Calculated properties

| crystal | symmetry | system | method | remark | calculated minimum direct band gap [eV] | experiment |
|---|---|---|---|---|---|---|
| hexagonal perovskite Ba₅Ta₄O₁₅ | - | r2SCAN-optimized structure | LC-ωPBE | - | 9.93 | - |
| K2S | Fm-3m | - | HSE06 hybrid DFT | - | 3.47 | - |
| delafossite silver indium oxide | #166 | r2SCAN-optimized structure | r2SCANh | - | 2.31 | smallest direct gap 3.0 eV (3-layer polytype, powder, diffuse reflectance) |
| alane | #167 | - | optB88-vdW | - | 2.52 | optical gap 3.72 eV (powder, UV-vis diffuse reflectance absorption edge) |
| Sm4GaSbS9 | Aea2 | - | HSE06, corrected for spin-orbit coupling | 4f levels left out | 3.07 | band gap 2.23 eV (orthorhombic) |
| potassium metaborate | #167 | - | HSE06 hybrid DFT | - | 5.83 | - |
| orthorhombic silicon phosphide | - | r2SCAN+rVV10 optimized structure | G₀W₀@r2SCAN | - | 2.24 | band gap 1.71 eV |
| bismuth oxide iodate | #29 | - | r2SCANh | - | 3.93 | - |
| α-cadmium sulphate | #31 | - | PBE0 | - | 6.22 | - |
| α-quartz-type gallium orthoarsenate | - | - | vdW-DF3-opt2 | - | 3.25 | - |
| Tl3AsSe3 | R3m | on the r2SCAN+rVV10 structure | LC-ωPBE | - | 4.93 | band gap 1.3 eV |
| RuO2 | P42/mnm | - | r2SCAN0 | - | 2.10 | - |
| type-a potassium copper trifluoride | - | - | rev-vdW-DF2 | - | 0.22 | - |
| chalcopyrite AgGaSe2 | I-42d | on the r2SCAN structure | an optimally tuned hybrid with spin-orbit coupling | - | 1.67 | band gap 1.8 eV (chalcopyrite, 298 K, direct) |
| post-perovskite calcium iridate | - | - | HSE06+D3 | - | 1.48 | - |
| SnF4 | I4/mmm | - | PBE0 | - | 6.77 | - |
| defect chalcopyrite CdGa2S4 | I-4 | on the r2SCAN structure | TASK | - | 3.70 | smallest direct gap 3.25 eV (thiogallate, 300 K, forbidden transition, optical) |
| BaEr2CuO5 | Pnma | - | PBE0 | 4f levels left out | 4.56 | - |
| Ba₃Tb₂P₄S₁₆ | #60 | r2SCAN-optimized structure | TASK | 4f levels left out | 3.37 | - |
| sulvanite-type copper niobium sulfide | - | r2SCAN-optimized structure | HSE06 with spin-orbit coupling | - | 3.11 | - |
| 1:2 ordered perovskite barium magnesium niobate | - | - | HSE06+D3 | - | 4.63 | - |
| gadolinium orthoferrite | #62 | - | PBE0 | - | 4.40 | band gap 2.21 eV (powder, UV-vis absorption) |
| tetragonal CsAuBr₃ perovskite | - | - | r2SCAN0 | - | 2.17 | optical gap 1.6 eV (distorted perovskite, optical reflectivity) |
| BaSm₂Ti₄O₁₂ | #6 | - | PBE0 | 4f levels left out | 4.61 | - |